Calculated properties

crystal & symmetry & theory & calculated bandgap energy [eV] & lab value \\
\hline
Y3Ga3Mo2O12 & Ia-3d & HSE06 & 2.5 & - \\
Mg2Cd15Si6B2O32 & P-1, no. 2 & r²SCAN & 1.9 & - \\
GeSeS & P4_2/nmc, no. 137 & HSE06 & 1.4 & - \\
Ga4Al2O9 & P-3c1, no. 165 & HSE06 & 5.6 & - \\
AlAs & P4_2/mnm, no. 136 & an optimally tuned hybrid with spin-orbit coupling & 2.3 & AlAs (zinc blende, F-43m): band gap 2.2 eV (300 K) \\
RbBa2Sr2Ca2H5S4 & Ccce, no. 68 & r2SCAN0 & 4.2 & - \\
Cs2K2MgIn2As4 & Pban, no. 50 & HSE06 & 1.6 & - \\
In3SbS6 & P2_1/m, no. 11 & HSE06 & 2.3 & - \\
WRe3ON7H4 & P3m1, no. 156 & r2SCAN+rVV10 & 0.0 & - \\
Cu2Th3S7 & P2_1/c, no. 14 & HSE06 & 2.2 & - \\
GaPHCl & P-3m1, no. 164 & r2SCAN+rVV10 & 2.2 & - \\
CsRbTlAlO4 & I-4, no. 82 & r²SCAN & 2.3 & - \\
BaHfGe3O9 & P-6c2, no. 188 & HSE06 & 5.5 & - \\
CaPo & P63/mmc & HSE06 & 2.1 & - \\
Ba15Cu8PdW8O48 & Pmm2, no. 25 & r2SCAN+U & 1.6 & - \\
Zr5ZnSn3 & P63/mcm & r²SCAN & 0.0 & - \\
RbCu2PaS4 & Ama2 & HSE06 & 1.7 & - \\
BiBTeO5 & P-1, no. 2 & HSE06 & 3.7 & - \\
MgIn2S4 & Fd-3m & HSE06 & 2.8 & - \\
NaF & P6_3/mmc, no. 194 & DD-r2SCANH & 13.2 & NaF (phase not stated): band gap 11.5 eV (single crystal, direct) \\
Ba3Cd2As2S2 & R-3m, no. 166 & DD-RSH-CAM with spin-orbit coupling & 1.7 & - \\
RaAg2GeSe4 & I-42m, no. 121 & HSE06 & 1.0 & - \\
CrO(PO4) & Pnma, no. 62 & HSE06 & 3.2 & - \\
CuAu2O4 & I41/a & r2SCAN+U+rVV10 & 0.7 & - \\
CaAg2SiSe4 & I222, no. 23 & HSE06 with spin-orbit coupling & 0.8 & - \\
Mn2SnO6 & Pbcn, no. 60 & HSE06 & 3.1 & - \\
EuCu18In9Ga7HfO36 & P3m1, no. 156 & HSE06 & 0.0 & - \\
NaPaO3 & Pnma, no. 62 & r²SCAN & 3.5 & - \\
AgGa2Te4 & R-3m, no. 166 & r2SCAN+rVV10 & 0.0 & - \\
LiSi2N3 & Cmc2_1, no. 36 & HSE06 & 6.5 & band gap 6.4 eV (powder) \\
Ba3AsCl3 & Pm-3m, no. 221 & HSE06 & 1.6 & - \\
aeschynite-type CaTa2O6 & - & HSE06 & 5.2 & CaTa2O6 (phase not stated): band gap 4.0 eV \\